Computed values

SmBr3 (space group Cmcm); r²SCAN+rVV10; rate of change of the top mode's frequency with pressure: 0.1 cm-1/GPa; Grueneisen coefficient of the highest-lying vibrational mode: 0.01; minimum Grüneisen coefficient of vibrational modes with wavenumbers of at least 50 cm-1: 0.01; volumetric elastic modulus: 22 GPa
In<sub>3</sub>La (space group Pm-3m); r2SCAN meta-GGA; rate of change of the top mode's frequency with pressure: 4.8 cm-1/GPa; Grueneisen coefficient of the highest-lying vibrational mode: 1.80; minimum Grüneisen coefficient of vibrational modes with wavenumbers of at least 50 cm-1: 1.8; volumetric elastic modulus: 54 GPa
VCa<sub>3</sub>N<sub>3</sub> (space group Cmcm); r2SCAN meta-GGA; rate of change of the top mode's frequency with pressure: 5.6 cm-1/GPa; Grueneisen coefficient of the highest-lying vibrational mode: 0.68; minimum Grüneisen coefficient of vibrational modes with wavenumbers of at least 50 cm-1: 0.09; volumetric elastic modulus: 94 GPa
Ba3NbF10 (space group Cmcm); r2SCAN meta-GGA; rate of change of the top mode's frequency with pressure: 5.1 cm-1/GPa; Grueneisen coefficient of the highest-lying vibrational mode: 0.63; minimum Grüneisen coefficient of vibrational modes with wavenumbers of at least 50 cm-1: -0.1; volumetric elastic modulus: 67 GPa
pyrochlore Ir<sub>2</sub>In<sub>2</sub>O<sub>7</sub>; r2SCAN meta-GGA; rate of change of the top mode's frequency with pressure: 4.8 cm-1/GPa; Grueneisen coefficient of the highest-lying vibrational mode: 1.42; minimum Grüneisen coefficient of vibrational modes with wavenumbers of at least 50 cm-1: -0.11; volumetric elastic modulus: 217 GPa
Al<sub>2</sub>Fe<sub>3</sub>B<sub>2</sub> (space group Cmmm); r2SCAN meta-GGA; rate of change of the top mode's frequency with pressure: 4.7 cm-1/GPa; Grueneisen coefficient of the highest-lying vibrational mode: 0.89; minimum Grüneisen coefficient of vibrational modes with wavenumbers of at least 50 cm-1: 0.78; volumetric elastic modulus: 169 GPa
RhYSr<sub>3</sub>O<sub>6</sub> (space group R-3c); r2SCAN meta-GGA; rate of change of the top mode's frequency with pressure: 4.7 cm-1/GPa; Grueneisen coefficient of the highest-lying vibrational mode: 0.95; minimum Grüneisen coefficient of vibrational modes with wavenumbers of at least 50 cm-1: 0.52; volumetric elastic modulus: 117 GPa
ZnHgO<sub>2</sub> (space group R-3m); r2SCAN meta-GGA; rate of change of the top mode's frequency with pressure: 5.0 cm-1/GPa; Grueneisen coefficient of the highest-lying vibrational mode: 0.81; minimum Grüneisen coefficient of vibrational modes with wavenumbers of at least 50 cm-1: 0.7; volumetric elastic modulus: 107 GPa
AlCdCuS<sub>3</sub> (space group Cm); r2SCAN meta-GGA; rate of change of the top mode's frequency with pressure: 7.2 cm-1/GPa; Grueneisen coefficient of the highest-lying vibrational mode: 1.16; minimum Grüneisen coefficient of vibrational modes with wavenumbers of at least 50 cm-1: -1.5; volumetric elastic modulus: 76 GPa
Sb3AsS6 (space group P21/m); r²SCAN+rVV10; rate of change of the top mode's frequency with pressure: -0.4 cm-1/GPa; Grueneisen coefficient of the highest-lying vibrational mode: -0.02; minimum Grüneisen coefficient of vibrational modes with wavenumbers of at least 50 cm-1: -1.3; volumetric elastic modulus: 23 GPa
Cu<sub>2</sub>Te<sub>2</sub>O<sub>5</sub>Cl<sub>2</sub> (space group P-4); r2SCAN meta-GGA; rate of change of the top mode's frequency with pressure: -0.1 cm-1/GPa; Grueneisen coefficient of the highest-lying vibrational mode: 0.00; minimum Grüneisen coefficient of vibrational modes with wavenumbers of at least 50 cm-1: -0.28; volumetric elastic modulus: 25 GPa
sulvanite NbCu<sub>3</sub>Se<sub>4</sub>; r2SCAN meta-GGA; rate of change of the top mode's frequency with pressure: 1.8 cm-1/GPa; Grueneisen coefficient of the highest-lying vibrational mode: 0.22; minimum Grüneisen coefficient of vibrational modes with wavenumbers of at least 50 cm-1: -0.2; volumetric elastic modulus: 38 GPa
InSb2Se3 (space group P-3m1); r²SCAN+rVV10; rate of change of the top mode's frequency with pressure: -0.4 cm-1/GPa; Grueneisen coefficient of the highest-lying vibrational mode: -0.04; minimum Grüneisen coefficient of vibrational modes with wavenumbers of at least 50 cm-1: -0.19; volumetric elastic modulus: 25 GPa
RhLaSi<sub>2</sub> (space group Cmcm); r2SCAN meta-GGA; rate of change of the top mode's frequency with pressure: 5.4 cm-1/GPa; Grueneisen coefficient of the highest-lying vibrational mode: 1.77; minimum Grüneisen coefficient of vibrational modes with wavenumbers of at least 50 cm-1: -0.6; volumetric elastic modulus: 120 GPa
Zn<sub>2</sub>Nb<sub>4</sub>C (space group Fd-3m); r2SCAN meta-GGA; rate of change of the top mode's frequency with pressure: 4.7 cm-1/GPa; Grueneisen coefficient of the highest-lying vibrational mode: 1.57; minimum Grüneisen coefficient of vibrational modes with wavenumbers of at least 50 cm-1: 0.7; volumetric elastic modulus: 198 GPa
anduoite (RuAs<sub>2</sub>); r2SCAN meta-GGA; rate of change of the top mode's frequency with pressure: 2.5 cm-1/GPa; Grueneisen coefficient of the highest-lying vibrational mode: 1.34; minimum Grüneisen coefficient of vibrational modes with wavenumbers of at least 50 cm-1: 0.46; volumetric elastic modulus: 161 GPa
Ti<sub>2</sub>Ge<sub>3</sub>Si (space group Pmma); r2SCAN meta-GGA; rate of change of the top mode's frequency with pressure: 3.5 cm-1/GPa; Grueneisen coefficient of the highest-lying vibrational mode: 1.36; minimum Grüneisen coefficient of vibrational modes with wavenumbers of at least 50 cm-1: 1.15; volumetric elastic modulus: 117 GPa
ZnBaAsF (space group P4/nmm); r2SCAN meta-GGA; rate of change of the top mode's frequency with pressure: 5.7 cm-1/GPa; Grueneisen coefficient of the highest-lying vibrational mode: 1.14; minimum Grüneisen coefficient of vibrational modes with wavenumbers of at least 50 cm-1: 0.6; volumetric elastic modulus: 55 GPa; vs lab value: bulk modulus = 56 GPa (powder, synchrotron XRD in a diamond anvil cell to 17.5 GPa)
antiperovskite SnCo<sub>3</sub>C; r2SCAN meta-GGA; rate of change of the top mode's frequency with pressure: 5.0 cm-1/GPa; Grueneisen coefficient of the highest-lying vibrational mode: 1.87; minimum Grüneisen coefficient of vibrational modes with wavenumbers of at least 50 cm-1: 1.62; volumetric elastic modulus: 218 GPa
Al<sub>3</sub>RuSc<sub>4</sub> (space group P4/mmm); r2SCAN meta-GGA; rate of change of the top mode's frequency with pressure: 2.8 cm-1/GPa; Grueneisen coefficient of the highest-lying vibrational mode: 0.80; minimum Grüneisen coefficient of vibrational modes with wavenumbers of at least 50 cm-1: 0.8; volumetric elastic modulus: 93 GPa
chalcopyrite ZnGeAs<sub>2</sub>; r2SCAN meta-GGA; rate of change of the top mode's frequency with pressure: 4.7 cm-1/GPa; Grueneisen coefficient of the highest-lying vibrational mode: 1.21; minimum Grüneisen coefficient of vibrational modes with wavenumbers of at least 50 cm-1: -1.1; volumetric elastic modulus: 70 GPa
brookite TiO2 (space group Pbca); r2SCAN meta-GGA; rate of change of the top mode's frequency with pressure: 5.1 cm-1/GPa; Grueneisen coefficient of the highest-lying vibrational mode: 1.29; volumetric elastic modulus: 216 GPa; vs lab value: TiO2 (phase not stated): bulk modulus = 214 GPa (adiabatic)
ZnMn<sub>3</sub>N antiperovskite; r2SCAN meta-GGA; rate of change of the top mode's frequency with pressure: 7.2 cm-1/GPa; Grueneisen coefficient of the highest-lying vibrational mode: 1.53; minimum Grüneisen coefficient of vibrational modes with wavenumbers of at least 50 cm-1: 0.95; volumetric elastic modulus: 132 GPa
normal spinel Fe<sub>2</sub>ZnO<sub>4</sub>; r²SCAN+U; rate of change of the top mode's frequency with pressure: 5.0 cm-1/GPa; Grueneisen coefficient of the highest-lying vibrational mode: 1.38; minimum Grüneisen coefficient of vibrational modes with wavenumbers of at least 50 cm-1: 0.0; volumetric elastic modulus: 185 GPa; vs lab value: bulk modulus = 174 GPa (powder, synchrotron X-ray diffraction in He or Ne)
orthorhombic SnCaO<sub>3</sub>; r2SCAN meta-GGA; rate of change of the top mode's frequency with pressure: 6.0 cm-1/GPa; Grueneisen coefficient of the highest-lying vibrational mode: 1.38; minimum Grüneisen coefficient of vibrational modes with wavenumbers of at least 50 cm-1: 0.4; volumetric elastic modulus: 166 GPa; vs lab value: bulk modulus = 162.6 GPa (single crystal, single-crystal X-ray diffraction under pressure)
perovskite ScHoO<sub>3</sub>; r2SCAN meta-GGA; rate of change of the top mode's frequency with pressure: 4.8 cm-1/GPa; Grueneisen coefficient of the highest-lying vibrational mode: 1.27; minimum Grüneisen coefficient of vibrational modes with wavenumbers of at least 50 cm-1: -0.6; volumetric elastic modulus: 179 GPa
stannite Cu2ZnGeSe4 (space group I-42m); r2SCAN meta-GGA; rate of change of the top mode's frequency with pressure: 4.9 cm-1/GPa; Grueneisen coefficient of the highest-lying vibrational mode: 1.26; minimum Grüneisen coefficient of vibrational modes with wavenumbers of at least 50 cm-1: -1.5; volumetric elastic modulus: 68 GPa
BaSb<sub>2</sub>B<sub>4</sub>O<sub>12</sub> (space group C2/c); r2SCAN meta-GGA; rate of change of the top mode's frequency with pressure: 6.0 cm-1/GPa; Grueneisen coefficient of the highest-lying vibrational mode: 0.34; minimum Grüneisen coefficient of vibrational modes with wavenumbers of at least 50 cm-1: -0.21; volumetric elastic modulus: 79 GPa
Fe<sub>5</sub>Si (space group P-3m1); r2SCAN meta-GGA; rate of change of the top mode's frequency with pressure: 3.1 cm-1/GPa; Grueneisen coefficient of the highest-lying vibrational mode: 1.51; minimum Grüneisen coefficient of vibrational modes with wavenumbers of at least 50 cm-1: 1.0; volumetric elastic modulus: 174 GPa
Rb<sub>2</sub>B<sub>12</sub>H<sub>12</sub> (space group Fm-3); r2SCAN meta-GGA; rate of change of the top mode's frequency with pressure: 17.7 cm-1/GPa; Grueneisen coefficient of the highest-lying vibrational mode: 0.08; minimum Grüneisen coefficient of vibrational modes with wavenumbers of at least 50 cm-1: 0.07; volumetric elastic modulus: 12 GPa
Si (space group Ia-3); r2SCAN meta-GGA; rate of change of the top mode's frequency with pressure: 7.8 cm-1/GPa; Grueneisen coefficient of the highest-lying vibrational mode: 1.59; minimum Grüneisen coefficient of vibrational modes with wavenumbers of at least 50 cm-1: -0.94; volumetric elastic modulus: 92 GPa; vs lab value: bulk modulus = 117 GPa (Si-III (bc8), pressure derivative fixed at 5, compression)
YO (space group R-3m); r2SCAN meta-GGA; rate of change of the top mode's frequency with pressure: 5.9 cm-1/GPa; Grueneisen coefficient of the highest-lying vibrational mode: 1.08; minimum Grüneisen coefficient of vibrational modes with wavenumbers of at least 50 cm-1: -0.6; volumetric elastic modulus: 110 GPa